First-principles data

Y2CrSbO7 in Imma by HSE06 -> calculated least direct gap 4.00 eV, calculated band gap with spin-orbit coupling 3.53 eV
BaGeSiS4 in P21/m by HSE06 -> calculated least direct gap 3.41 eV, calculated band gap with spin-orbit coupling 3.40 eV
Cs3SnTe3 in C2/c by HSE06 -> calculated least direct gap 1.87 eV, calculated band gap with spin-orbit coupling 1.78 eV, calculated least direct gap with spin-orbit coupling 1.78 eV
niobium oxynitride (NbON) in Fdd2 by HSE06 -> calculated least direct gap 2.20 eV, calculated band gap with spin-orbit coupling 2.16 eV [experiment: NbON (P21/c): optical gap 2.1 eV (at an unstated temperature, on a film), band gap 2.1 eV (film)]
CsKGeBr4 in I4mm by HSE06 -> calculated least direct gap 1.67 eV, calculated band gap with spin-orbit coupling 1.60 eV
orthorhombic strontium bismuth tantalate in Cmc2_1 by HSE06 -> calculated least direct gap 3.78 eV, calculated band gap with spin-orbit coupling 3.77 eV, calculated least direct gap with spin-orbit coupling 3.82 eV [experiment: band gap 3.94 eV (photoconductivity)]
RbKReF6 in P-31c by HSE06 -> calculated least direct gap 4.94 eV
Ag2HfBr6 in R-3 by HSE06 -> calculated least direct gap 3.74 eV, calculated band gap with spin-orbit coupling 3.47 eV, calculated least direct gap with spin-orbit coupling 3.70 eV
double perovskite Ca2ScNbO6 by HSE06 -> calculated least direct gap 4.91 eV, calculated band gap with spin-orbit coupling 4.89 eV
RbKPtC2 in P3m1 by HSE06 -> calculated least direct gap 1.73 eV, calculated band gap with spin-orbit coupling 1.40 eV, calculated least direct gap with spin-orbit coupling 1.42 eV
C11H14N2O5 in P-1 by r2SCAN+rVV10 -> calculated least direct gap 2.50 eV
(NH4)2Zn(H2P2O7)2·2H2O in P-1 by HSE06 -> calculated least direct gap 7.21 eV, calculated band gap with spin-orbit coupling 7.17 eV
Sr4GdBiO8 in P2/m by HSE06 -> calculated least direct gap 1.36 eV, calculated band gap with spin-orbit coupling 1.25 eV
LiPbCeBr6 in P-31c by HSE06 -> calculated least direct gap 4.39 eV
Sr5Bi3O in I4/mcm by HSE06 -> calculated least direct gap 0.13 eV
Ba2AlMoO6 in C2/m by HSE06 -> calculated least direct gap 1.60 eV
Rb3AcO3 in Imma by HSE06 -> calculated least direct gap 2.07 eV, calculated band gap with spin-orbit coupling 1.83 eV, calculated least direct gap with spin-orbit coupling 1.83 eV
CsLaPdO3 in C2/m by HSE06 -> calculated least direct gap 2.53 eV, calculated band gap with spin-orbit coupling 2.12 eV
MnSe2O5 in C2/c by HSE06 -> calculated least direct gap 3.77 eV
Li3BiO3 in P-1 by r2SCAN -> calculated least direct gap 2.89 eV, calculated band gap with spin-orbit coupling 2.77 eV
In4Br7 in R-3m by HSE06 -> calculated least direct gap 3.11 eV, calculated band gap with spin-orbit coupling 2.93 eV
rock-salt strontium telluride by GW (G₀W₀@r2SCAN) -> calculated least direct gap 4.11 eV, quasiparticle weight at valence top 0.79, quasiparticle weight at conduction bottom 0.81, calculated band gap with spin-orbit coupling 3.03 eV, calculated least direct gap with spin-orbit coupling 3.87 eV [experiment: smallest direct gap 3.6 eV (optical spectroscopy)]
C8H12F6N4O6S2Zn in P-1 by HSE06 -> calculated least direct gap 6.24 eV, calculated band gap with spin-orbit coupling 6.24 eV
BaCuPuO5 in C2/c by r2SCAN+U -> calculated least direct gap 0.69 eV, calculated band gap with spin-orbit coupling 0.55 eV